DFT results

DFT-PBEsol gives ordered Sr2As0.5P0.5 in #63 an enthalpy of formation of -0.85 eV/atom. DFT (LDA) predicts that KNa2LaI6 in #146 ((0001) plane strained biaxially by +0.5%) has a calculated lowest direct bandgap of 3.186 eV. OFR2 gives RbK2Cu3AsP in R3m an enthalpy of formation of -0.35 eV/atom. DFT-PBEsol gives CaMg3H4N4 in #3 a mean electronic dielectric constant ε∞ of 4.179 and a mean long-wavelength refractive index of 2.044. rVV10 predicts that In3GaSe2S2 in #8 (at p = 3 GPa) has a lowest ω_opt(Γ) (< 0 if imaginary) of 44.79 cm-1. hybrid DFT (HSE06) predicts that Sr2Ca2Mg2SbAsP2 in #8 has a highest phonon frequency at q = 0 for the cell used in the calculation of 304.6 cm-1 and a mixing energy relative to Sr2Ca2Mg2AsP3 and Sr2Ca2Mg2Sb3As in the Cm structure of 13.44 meV per atom. PET-OMat-S+D3(BJ) (machine-learned potential) predicts that Al6AsN5 in P31m has a bulk modulus B of 164 GPa. hybrid DFT (HSE06) gives Ge2SnSSe2 in #107 a calculated VBM–CBM gap of 0.71 eV. hybrid DFT (HSE06) predicts that CrPd4 in #87 (remark: not the ground state) has an enthalpy of formation of -0.20 eV/atom. hybrid DFT (HSE06) gives W2TiSiC4 in #156 ((0001) plane strained biaxially by +1%) a lowest ω_opt(Γ) (< 0 if imaginary) of 55.24 cm-1. hybrid DFT (HSE06) gives ScRh3C in #221 (remark: doubtful: it includes the strain energy of another functional's geometry) an enthalpy of formation of -0.73 eV/atom. MS0 gives Sc4RuAg3 in #123 a volume of 19.0 A^3/atom. MS0 gives K2ThCl4IBr in Cm a calculated lowest direct bandgap of 4.454 eV. HSEsol predicts that CdAlAsSe in #160 has a calculated VBM–CBM gap of 1.84 eV. EAM (force field) predicts that TiPt6Pd in P4/mmm (at 10 GPa) has a volume of 14.7 A^3/atom. DFT (r2SCAN) gives orthorhombic lanthanum indate in #62 (-2.25% uniaxial strain parallel to [100]) a low-frequency dielectric constant of 25.2. Experimentally, unstrained LaInO3 (orthorhombic perovskite, Pnma) has a static permittivity of 23.7 (single crystal).